CsBe<sub>4</sub>Sb<sub>3</sub> [P4/mmm] by revTPSS -> V/N 23.1 Å^3/atom
C11H17NO3 [P1], at 4 GPa by r²SCAN+D3(BJ) -> V/N 6.9 Å^3/atom [experiment: C11H17NO3 (P1) at ambient pressure: volume = 8.79 Å³/atom (150 K, diffraction)]
PtPdHgIn [Pmmm] by DFT (PBEsol) -> V/N 17.2 Å^3/atom
V<sub>2</sub>Fe [P-3m1] by SevenNet-l3i5 (machine-learned potential) -> V/N 12.3 Å^3/atom
FeGe<sub>2</sub> [P4<sub>2</sub>/mnm] by SevenNet-l3i5 (machine-learned potential) -> V/N 17.5 Å^3/atom
TiNb<sub>2</sub>WCo<sub>2</sub> [I4mm], +3% (001) biaxial strain by SevenNet-0 (machine-learned potential) -> V/N 15.3 Å^3/atom
Rh<sub>4</sub>NiCu [P3m1], -0.8% uniaxial deformation along [0001] by PET-OMat-S (machine-learned potential) -> V/N 13.3 Å^3/atom
hcp Ta [P6<sub>3</sub>/mmc] by EAM (force field) (remark: doubtful: it relaxed to a cell whose proportions differ from the given one's by over 8%) -> V/N 17.7 Å^3/atom [experiment: Ta (P-421m): volume = 18.44 Å³/atom (295 K, diffraction)]
La<sub>6</sub>In<sub>2</sub>N [Fm-3m] by DFT (PBEsol) -> V/N 28.5 Å^3/atom
W<sub>2</sub>MoSe<sub>6</sub> [P-6m2], +0.75% (0001) biaxial strain by PET-MAD-S 1.6+D3(BJ) (machine-learned potential) -> V/N 21.5 Å^3/atom
Pd8Mn [I4/mmm] by r2SCAN meta-GGA -> V/N 14.9 Å^3/atom
BaZrIrAl [F-43m] by HSEsol -> V/N 19.9 Å^3/atom
TaI<sub>3</sub>Br [C2/m] by rVV10 -> V/N 34.6 Å^3/atom
ordered PtS<sub>1.5</sub>Te<sub>0.5</sub> [P-1], P = 2 GPa by r2SCAN meta-GGA -> V/N 20.5 Å^3/atom
ordered Zr<sub>0.5</sub>Hf<sub>0.5</sub>N [P3m1] by PET-OMat-S (machine-learned potential) -> V/N 11.9 Å^3/atom
GaSF [P3m1] by vdW-DF2 -> V/N 21.0 Å^3/atom
Rb<sub>3</sub>NbO<sub>4</sub> [I-42m] by r2SCAN meta-GGA -> V/N 24.4 Å^3/atom
SnTe<sub>3</sub> [Cmcm] by r²SCAN+rVV10 -> V/N 31.8 Å^3/atom
FePtZnCu [I-4m2] by vdW-DF2 -> V/N 14.7 Å^3/atom
Be3ZnTe3S [Ima2] by HSE06 hybrid DFT -> V/N 21.7 Å^3/atom
BaSrAu4Sn4 [P4mm] by r2SCAN meta-GGA -> V/N 25.8 Å^3/atom
CoIn2SiO6 [R3] by DFT (PBEsol) -> V/N 10.5 Å^3/atom
C<sub>5</sub>H<sub>5</sub>Br<sub>5</sub> [P2<sub>1</sub>/c], P = 4 GPa by r²SCAN+D3(BJ) -> V/N 13.6 Å^3/atom [experiment: C5H5Br5 (P21/c) at ambient pressure: volume = 16.50 Å³/atom (150 K, diffraction)]
Cs<sub>2</sub>GeCl<sub>5</sub>Br [I4mm], +1.5% uniaxial deformation along [001] by r2SCAN meta-GGA -> V/N 31.6 Å^3/atom
NbMoSi<sub>2</sub>C<sub>4</sub> [P3m1], P3m1 ordered phase, 30% dissimilar pairs by PET-OMat-S (machine-learned potential) -> V/N 12.1 Å^3/atom
V<sub>5</sub>Au<sub>7</sub> [C2/m] by DFT (PBEsol) -> V/N 15.3 Å^3/atom
La6CuAuAl6Si4 [P-62m] by DFT (PBEsol) -> V/N 21.6 Å^3/atom
Rb<sub>2</sub>TlAs [Amm2] by SevenNet-0 (machine-learned potential) -> V/N 41.6 Å^3/atom
Eu<sub>2</sub>CN<sub>2</sub>Cl<sub>2</sub> [C2/m] by r2SCAN meta-GGA -> V/N 20.4 Å^3/atom [experiment: volume = 20.79 Å³/atom (diffraction)]
CaAgAuSiTe<sub>3</sub>Se [P1] by r2SCAN meta-GGA -> V/N 30.2 Å^3/atom
LaSiO [R-3m] by r2SCAN meta-GGA -> V/N 20.2 Å^3/atom
Mn<sub>3</sub>CoGa<sub>4</sub> [P4/mmm] by r2SCAN meta-GGA (remark: doubtful) -> V/N 13.5 Å^3/atom